| Formula | Space group | System | Method | Remark | Volume [Å³ per atom] | experimental value |
|---|---|---|---|---|---|---|
| orthorhombic BaNiSTe | No. 25 | - | WC | - | 25 | - |
| rhombohedral EuMnO₂ | No. 166 | +2% (0001) biaxial strain | MACE-MPA-0 (machine-learned potential) | not the ground state | 14 | - |
| Ga3BAs3Sb | Cm | - | PBEsol | - | 22 | - |
| cubic HfO2 | Fm-3m | at 4 GPa | MS2 | - | 11 | HfO2 (Fm-3m) at ambient pressure: volume 11.15 Å³/atom (diffraction) |
| antifluorite Li2S | Fm-3m | - | MS2 | - | 15 | volume 15.62 Å³/atom (diffraction) |
| rhombohedral TaCr₃Si₄ | No. 146 | - | PET-OMat-S (machine-learned potential) | - | 13 | - |
| monoclinic GeSi₂N₄ | No. 11 | -1.2% (001) biaxial strain | GFN1-xTB (tight binding) | - | 12 | - |
| tetragonal BaAg₂PAs | No. 107 | - | PBEsol | - | 22 | - |
| monoclinic Zr₂TaNbSi₄ | No. 10 | +1% (100) biaxial strain | PET-OMAD-S (machine-learned potential) | - | 18 | - |
| trigonal NiAgIn | No. 156 | - | revPBE | - | 17 | - |
| orthorhombic PdVSi₂ | No. 26 | - | PBE | - | 14 | - |
| orthorhombic ordered Hf₀.₅Ti₀.₅Si₂ | No. 22 | - | PBE | - | 15 | - |